Calculated properties

[PBE+D4] BiSbTe3 (#160), ε_[1-100] = +1.5%, uniaxial: average volume per atom = 33.1 Å³/atom
[r2SCAN+D3(BJ)] Sb2S3 (antimony trisulfide) (#166): average volume per atom = 24.1 Å³/atom; vs experimental value: Sb2S3 (Pnma): volume 24.30 Å³/atom (diffraction)
[LDA] MnSiCl6 (R3): average volume per atom = 20.9 Å³/atom
[Stillinger-Weber (force field)] Zn2SeTe (R3m): average volume per atom = 25.6 Å³/atom
[r2SCAN] Sr2HfPbO6 (Fm-3m): average volume per atom = 14.5 Å³/atom
[PET-OMat-S (machine-learned potential)] hexagonal lithium peroxide, biaxial ε∥ = +0.75%, (0001) plane: average volume per atom = 8.4 Å³/atom; vs experimental value: unstrained LiO (P63/mmc): volume 8.47 Å³/atom (diffraction)
[MACE-MPA-0 (machine-learned potential)] AlN2Sc (#166), biaxial ε∥ = +1.2%, (10-10) plane: average volume per atom = 10.2 Å³/atom
[r2SCAN] As4In5P (#160): average volume per atom = 27.9 Å³/atom
[r2SCAN+D3(BJ)-ATM] β-indium monoselenide (#194), biaxial ε∥ = -4.5%, (0001) plane: average volume per atom = 28.0 Å³/atom
[LDA] CdMgSSe (#160): average volume per atom = 19.5 Å³/atom
[rigid-ion Morse (force field)] BaCaO6Zr2 (#123): average volume per atom = 14.4 Å³/atom
[PBE] TaZrCN (P3m1): average volume per atom = 12.0 Å³/atom
[PBE] DyNi6Sn6 (#191): average volume per atom = 17.0 Å³/atom
[PET-OMat-S (machine-learned potential)] KBe2BO3F2 (R32), at 20 GPa: average volume per atom = 8.4 Å³/atom; vs experimental value: KBe2BO3F2 (R32) at ambient pressure: volume 11.78 Å³/atom (diffraction)
[rev-vdW-DF2] MgPbS2 (#8): average volume per atom = 23.9 Å³/atom
[PBE] Si2Zr3 (#127): average volume per atom = 18.8 Å³/atom